Computed values

ZrNbTi2Si4 (Pmmm) / r2SCAN (remark: doubtful: it includes the strain energy of another functional's geometry) / energy of formation -0.46 eV/atom
PtRu (P6̄m2), -3% isotropic strain within the (112̄0) plane / r2SCAN / density of states within about 0.2 eV of the Fermi level 1.209 states/eV per atom / mean Fermi velocity 3.900 10⁵ m/s / energy relative to the unstrained cell 33.56 meV/atom / mean in-plane stress, positive in tension -11.34 GPa
InScTe₃ (P3m1) / LDA / volume 32.8 Å³/atom
GeSb₂Te₄, ultrathin sheet / revPBE (remark: doubtful) / electron affinity 4.21 eV
alpha-Si₃N₄ (P31c), -1.5% isotropic strain within the (112̄0) plane / PET-OMat-S (machine-learned potential) / energy relative to the unstrained cell 6.848 meV/atom / mean in-plane stress, positive in tension -6.947 GPa
TiAlPbLaO₆ (P4₂/mmc), -2% isotropic strain within the (001) plane / r2SCAN / volume 11.3 Å³/atom
CdCu (Fd3̄m) / PBE / volume 16.2 Å³/atom
ZnCdS₂ (P3m1), +1% uniaxial deformation along [0001] / PBEsol (remark: doubtful) / static permittivity 9.5
Pt₂HfSe₆ (P3̄m1), +0.5% uniaxial deformation along [11̄00] / PBE+D3(BJ) / mean transverse strain -0.150 %
MoWS₂Te₂ (P6̄m2), +1.6% isotropic strain within the (0001) plane / rVV10 / lattice constant a 3.453 Å / lattice constant c 13.22 Å / density 7.287 g/cm³ / mean distance to the nearest neighbour 2.623 Å / shortest distance from W to its first shell of neighbours 2.748 Å / longest distance from W to its first shell of neighbours 2.748 Å
CuPtCo (P3m1), +1.6% isotropic strain within the (0001) plane / PBEsol / volume 12.9 Å³/atom
NbAlO₄ (P4̄m2) / GW (G0W0 from PBE) / calculated smallest direct gap 3.573 eV
Re3P (I-42m) / r2SCAN / density 17.53 g/cm³ / mean distance to the nearest neighbour 2.420 Å / lattice constant a 9.531 Å / lattice constant c 4.918 Å / mean distance from the Re site to its first shell of neighbours 2.828 Å
HgZnSe2 (P3m1) / Stillinger-Weber (force field) / shear modulus (Hill average) 22.50 GPa / Young's modulus (Hill average) 59.88 GPa / elastic constant C11 100.4 GPa / elastic constant C12 47.18 GPa / elastic constant C13 38.57 GPa / elastic constant C33 84.49 GPa
In₂CaSi₂ (P4mm), +1.5% strain along [001], no Poisson relaxation / PET-OMat-S (machine-learned potential) / energy relative to the unstrained cell 0.954 meV/atom / uniaxial stress, positive in tension 0.726 GPa
alpha-Co (P6₃/mmc), -0.8% isotropic strain within the (0001) plane / PBEsol / volume 10.2 Å³/atom; vs expt.: unstrained Co (P63/mmc): volume 11.07 Å³/atom (diffraction)